Simulation summary

| Crystal | Space group | Functional | Result | expt. |
|---|---|---|---|---|
| Rb2Ni3Se4 | Fddd | HSE | theoretical least direct gap 2.07 eV | - |
| K3SnSb3 | Cm | HSE | theoretical least direct gap 0.19 eV | - |
| Li7Fe6O13 | R-3 | r²SCAN+U | theoretical least direct gap 0.70 eV | - |
| BaBiO2Cl | P-4m2 | HSE | theoretical least direct gap 4.27 eV | BaBiO2Cl (Cmcm): band gap 3.71 eV (powder, UV-vis diffuse reflectance) |
| Li3Sr3W2N7 | R-3m | r²SCAN | theoretical least direct gap 1.95 eV | - |
| cubic perovskite RbNbO3 | - | r²SCANh | theoretical least direct gap 3.13 eV; density 5.76 g/cm³; energy above competing phases 59 meV/atom | - |
| BaTiOF4 | Pbcm | r²SCAN | theoretical least direct gap 3.93 eV | - |
| Ba2MnNbO6 | I4/mmm | r²SCAN+rVV10 | theoretical least direct gap 1.02 eV | - |
| Ni2F5 | C2/c | r²SCAN+U | theoretical least direct gap 0.59 eV | - |
| Na2AuAs | Cmcm | GGA-PBE | theoretical least direct gap 0.38 eV | - |
| EuB4O7 | P1 | r²SCAN | theoretical least direct gap 1.51 eV | - |
| CsTaS3 | P63mc | HSE | theoretical least direct gap 1.06 eV | - |
| HgSe | R-3c | HSE | theoretical least direct gap 2.38 eV | HgSe (F-43m): band gap 0.0 eV (zero-gap material) |
| LiAlSiI4Br4 | P213 | HSE | theoretical least direct gap 3.82 eV | - |
| Pb2AuBr3F2 | Cmcm | HSE | theoretical least direct gap 2.91 eV | - |
| KNaTe | Pnma | HSE | theoretical least direct gap 2.89 eV | - |
| NaCoCr2O8 | C2/m | r²SCAN | theoretical least direct gap 1.42 eV | - |
| LiZrNF2 | P3m1 | HSE | theoretical least direct gap 4.93 eV | - |
| K2LiBO3 | C2 | HSE | theoretical least direct gap 5.55 eV | - |
| K2Be2GeSe | Imm2 | HSE | theoretical least direct gap 1.00 eV | - |
| Lu2(CN2)3 | R32 | HSE | theoretical least direct gap 5.00 eV | - |
| Tl3Zn2F7 | Cmmm | HSE | theoretical least direct gap 4.49 eV | - |
| CdVO3 | Cmcm | HSE | theoretical least direct gap 3.34 eV | - |
| SrBi2Te2S2 | R-3m | r²SCAN+rVV10 | theoretical least direct gap 1.13 eV | - |